crystal & space group & case & theory & remark & mean atomic volume [A^3/atom] & lab value \\
\hline
Nb₂Ta₂Ti₃N₇ & No. 160 & - & DFT-PBE & - & 10.3 & - \\
SiS₂ (silicon disulfide) & No. 14 & biaxially strained by +1% in the (100) plane & PET-OMAD-S+D3(BJ) (machine-learned potential) & - & 21.2 & unstrained SiS2 (I-42d): volume = 21.34 Å³/atom (diffraction) \\
ordered W₀.₅Mo₀.₅S₁.₅Se₀.₅ & No. 8 & biaxially strained by +0.75% in the (100) plane & GFN1-xTB (tight binding) & doubtful: it relaxed to a cell whose proportions differ from the given one's by over 8% & 17.8 & - \\
ZnBe₃O₄ & No. 38 & under uniaxial strain of +1.5% in the [010] direction & DFT-PBE & - & 8.7 & - \\
GeSSe & No. 156 & biaxially strained by -0.8% in the (0001) plane & RPBE+D3 & - & 21.8 & - \\
ordered W₀.₅Mo₀.₅Si₂ & No. 3 & - & DFT-PBEsol & - & 13.3 & - \\
NiVSi & No. 216 & biaxially strained by +1.5% in the (111) plane & DFT-PBEsol & - & 13.5 & - \\
cubic germanium telluride & - & - & PET-OMAD-S (machine-learned potential) & - & 25.7 & volume = 27.27 Å³/atom (diffraction) \\
Ti₂TaHfO₈ & No. 47 & biaxially strained by -0.5% in the (001) plane & DFT-PBEsol & - & 11.2 & - \\
Ta₅SbAs₃ & No. 8 & biaxially strained by +2% in the (001) plane & DFT-PBEsol & - & 19.0 & - \\
Sc2Mn4Al3C3 & Cmcm & - & DFT-PBE & - & 12.1 & - \\
In2AlAs3 & P3m1 & - & DFT-PBEsol & - & 26.3 & - \\
AlCrTaC & No. 186 & - & DFT (r2SCAN) & - & 12.7 & - \\
MgBeO₂ & No. 156 & - & SevenNet-0 (machine-learned potential) & - & 9.5 & - \\
Ta₂Si₃C₃Sn₂ & No. 160 & - & DFT (LDA) & - & 14.8 & - \\
Al₂Ga & No. 139 & pressurized to 7.5 GPa & revPBE & - & 15.7 & - \\
GaLiGe & No. 186 & biaxially strained by -1% in the (0001) plane & rSCAN & - & 16.9 & unstrained GaLiGe (P63mc): volume = 17.07 Å³/atom (diffraction) \\
HfO₂ (hafnia) & No. 137 & - & vdW-DF-cx & - & 11.0 & HfO2 (P21/c): volume = 11.53 Å³/atom (diffraction) \\
Ta₂TiN₃ & No. 139 & - & PET-MAD-S 1.6 (machine-learned potential) & - & 10.4 & - \\
SrGeS3 & R32 & - & DFT (r2SCAN) & - & 23.9 & - \\
ordered Ba₂MgInSi₁.₅Ge₀.₅ & No. 42 & under uniaxial strain of +1% in the [001] direction & DFT-PBEsol & - & 29.9 & - \\
Ni2In-type InCu₂ & - & - & DFT-PBEsol & - & 14.7 & - \\
Ta₂ScLuO₈ & No. 3 & - & DFT (r2SCAN) & - & 12.1 & - \\
CdHg2Te3 & C222 & - & MACE-MPA-0 (machine-learned potential) & - & 36.9 & - \\
Cu₈Ni₃Co & No. 221 & - & DFT-PBE & - & 13.9 & - \\
ordered ZnS₀.₅Se₀.₅ & No. 115 & biaxially strained by +1.5% in the (110) plane & Stillinger-Weber (force field) & - & 21.8 & - \\
AlMn₃Si & No. 221 & pressurized to 10 GPa & MACE-MPA-0 (machine-learned potential) & - & 14.7 & - \\
Zn7S6Se & Imm2 & - & DFT (r2SCAN) & - & 20.0 & - \\
PbGaPt₆ & No. 123 & biaxially strained by +1% in the (100) plane & DFT (r2SCAN) & - & 16.2 & - \\
cubic NaTaO3 & Pm-3m & - & DFT (r2SCAN) & - & 12.3 & volume = 12.15 Å³/atom (diffraction) \\
Ga4N3P & P-6m2 & - & PBE+D3(BJ) & - & 15.0 & - \\
Pb2SnRuO6 & P4/mmm & - & DFT (LDA) & - & 12.3 & - \\